formula  symmetry  system  experiment  theory  remark  result
N3Na  R-3m  -  -  PET-OMAD-S (machine-learned potential)  -  atomic volume 14.6 A^3/atom
AlGaInP3  Imm2  -  -  PET-OMAD-S (machine-learned potential)  without LO-TO splitting  highest optical phonon frequency at Γ 422 cm-1
CLi2N2  I4/mmm  (001) in-plane biaxial strain of +3%, no out-of-plane cell relaxation  -  GGA-PBEsol  -  calculated direct band gap 3.587 eV
Ti  P6/mmm  pressure: 12 GPa  Ti (P63/mmc) at ambient pressure: volume = 17.66 Å³/atom (diffraction)  GGA-PBEsol  -  atomic volume 15.0 A^3/atom
ordered Cs0.75K0.25Br  Pm-3m  -  -  GGA-PBE  -  vt (polycrystal) 1.295 km/s; Debye temperature derived from elastic moduli 118.3 K
F3INa4  Pm-3m  -  -  GGA-PBEsol  -  calculated energy gap 4.50 eV
ordered AlAs0.5Sb0.5  P-4m2  +1% equibiaxial strain in (001)  -  GW (G₀W₀@PBE)  -  calculated direct band gap 1.366 eV
body-centered cubic V  -  +0.5% equibiaxial strain in (001)  unstrained V (Im-3m): resistivity = 20 μΩ cm (293 K); unstrained V (bcc, Im-3m): resistivity = 20 μΩ cm (300 K)  GGA-PBEsol  -  phonon contribution to the basal-plane electrical resistivity at room temperature 24.33 uOhm cm; ρc (phonon-limited, 300 K) 24.01 uOhm cm; average distance an electron travels between collisions at room temperature 1.598 nm
TaAl3  I4/mmm  on the lattice of HfAl3  -  GGA-PBEsol  doubtful  ħω_p,c 2.212 eV
zincblende CdTe  F-43m  under uniaxial strain of +3% in the [001] direction  unstrained CdTe (F-43m): band gap = 1.45 eV (298 K)  PBE0@PBE  -  calculated direct band gap 2.083 eV
hexagonal B2Re  -  -  -  r²SCAN  -  wavenumber of the lowest-lying optical phonon at the Brillouin zone centre (negative if imaginary) 153.1 cm-1
B2 NiAl  Pm-3m  -  shear modulus = 71.5 GPa (B2, 298 K), Young's modulus = 206 GPa (B2), C11 = 204.6 GPa (single crystal), C12 = 137 GPa  GGA-PBEsol  -  electronic density of states near the Fermi level (within about 0.2 eV) 0.410 states/eV per atom; mean Fermi velocity ⟨vF⟩ 7.079 10⁵ m/s; polycrystalline shear modulus in the Voigt-Reuss-Hill approximation 79.47 GPa; aggregate Young's modulus Y (VRH) 206.9 GPa; elastic modulus C11 225.1 GPa; elastic modulus C12 148.2 GPa
ordered Si0.5Sn0.5  P6_3mc  +2.25% equibiaxial strain in (0001)  -  GGA-PBEsol  without LO-TO splitting  highest optical phonon frequency at Γ 330 cm-1
AlSiSr  P-6m2  -  -  GGA-PBEsol  -  cell length a 4.240 Å; cell parameter along the c axis 4.645 Å; density ρ 3.276 g/cm^3; average nearest-neighbor distance 2.757 Å
AlNb2Ti  P4/mmm  -  -  PET-OMAD-S (machine-learned potential)  -  wavenumber of the lowest-lying optical phonon at the Brillouin zone centre (negative if imaginary) 139.1 cm-1
GeHfNi  F-43m  -  -  PET-OMat-S (machine-learned potential)  -  enthalpy of formation -0.74 eV atom⁻¹